First-principles data

formula & space group & system & method & remark & result & experiment \\
\hline
cubic Sn$_{4}$Pd$_{4}$Ti$_{3}$Zr & #215 & - & PBEsol & - & longitudinal wave velocity of the polycrystalline aggregate 5.074 km s⁻¹; polycrystalline transverse sound velocity 2.620 km s⁻¹; Debye temperature Θ$_{D}$ from the average sound velocity 323.6 K & - \\
monoclinic Sn$_{4}$Co$_{3}$Au & #10 & - & PBE & doubtful: it includes the strain energy of another functional's geometry & ΔE$_{f}$ 0.0 eV per atom & - \\
rhombohedral Fe$_{3}$CrCo$_{2}$O$_{8}$ & #166 & - & SevenNet-0 (machine-learned potential) & not the ground state & polycrystalline transverse sound velocity 3.082 km s⁻¹; Debye temperature Θ$_{D}$ from the average sound velocity 461.1 K & - \\
monoclinic HfSi$_{3}$O$_{8}$ & #5 & - & PBEsol & - & unit-cell edge length a 7.485 Å; b 7.634 Å; lattice constant c 7.520 Å & - \\
hexagonal Li3P & P63/mmc & (10-10) surface, 14.6 Å film & r²SCAN & doubtful: it includes the strain energy of another functional's geometry & surface energy 1.6 J m⁻² & - \\
Pt & - & - & r²SCAN & - & Hill-averaged shear modulus G$_{H}$ 52.51 GPa; VRH-averaged elastic modulus E 148.1 GPa; single-crystal elastic constant C11 335.6 GPa; single-crystal elastic constant C12 244.4 GPa; single-crystal elastic constant C44 57.66 GPa; Hill-averaged Poisson ratio 0.410 & shear modulus 60.8 GPa (fcc (A1)), Young's modulus 169 GPa (resonance), C11 348.7 GPa (single crystal, 300 K, inelastic X-ray scattering), C12 251 GPa (fcc), C44 76.5 GPa (fcc), Poisson's ratio 0.39 \\
wurtzite InP & P63mc & (11-20) surface, 6.3 Å film & MACE-MPA-0+D3(BJ) (machine-learned potential) & - & surface energy 0.7 J m⁻² & InP (F-43m): surface energy 0.86 J/m² (single crystal, (110) face, indentation bend fracture) \\
(11-20) rhombohedral Ga$_{5}$As$_{2}$Sb$_{3}$ surface & #160 & 4.3 Å film & PBE & - & surface energy 0.4 J m⁻² & - \\
monoclinic SnSi$_{5}$Ge$_{6}$ & #6 & neutral V$_{\mathrm{Ge}}$ defect (site 1 of 6), 24-atom cell, from the pure elements & SevenNet-l3i5 (machine-learned potential) & - & energy of formation 2.5 eV & - \\
Ga8Se7S & Cm & sheet, 1 layer & PBE+D3(BJ) & doubtful & EA 3.8 eV & - \\
tetragonal WGeSi & #107 & - & PBEsol & without LO-TO splitting & top zone-centre optical mode 373 cm^-1 & - \\
tetragonal AuK$_{2}$RbO & #123 & - & PW91 & - & Hill-averaged shear modulus G$_{H}$ 10.96 GPa; VRH-averaged elastic modulus E 27.28 GPa; highest phonon frequency at q = 0 for the cell used in the calculation 211.8 cm^-1; Hill-averaged Poisson ratio 0.245; longitudinal wave velocity of the polycrystalline aggregate 2.858 km s⁻¹; polycrystalline transverse sound velocity 1.661 km s⁻¹ & - \\
monoclinic K$_{2}$SeS$_{2}$ & #9 & P$_{\mathrm{Se}}$ defect, 1 in 6 & PBEsol & - & M$_{tot}$ per cell 1 μ_B; maximum local spin moment 0.190 μ_B & - \\
tetragonal NbAs & #109 & W$_{\mathrm{Nb}}$ defect, 1 in 18 & PBEsol & - & unit-cell edge length a 3.435 Å; lattice constant c 11.58 Å; ⟨d$_{NN}$⟩ (dopant site, 6-fold coordination) 2.582 Å; per-atom volume change ΔV/V$_{0}$ -0.478 % & - \\
(111) cubic Bi$_{2}$Au surface & #225 & 12.3 Å film & PBEsol & - & electronic DOS in a window of about ±0.2 eV centered on the Fermi energy 0.593 states/eV per atom & - \\
(110) tetragonal CuPtHf$_{2}$ surface & #123 & 9.4 Å film & r²SCAN & - & electronic DOS in a window of about ±0.2 eV centered on the Fermi energy 0.866 states/eV per atom & - \\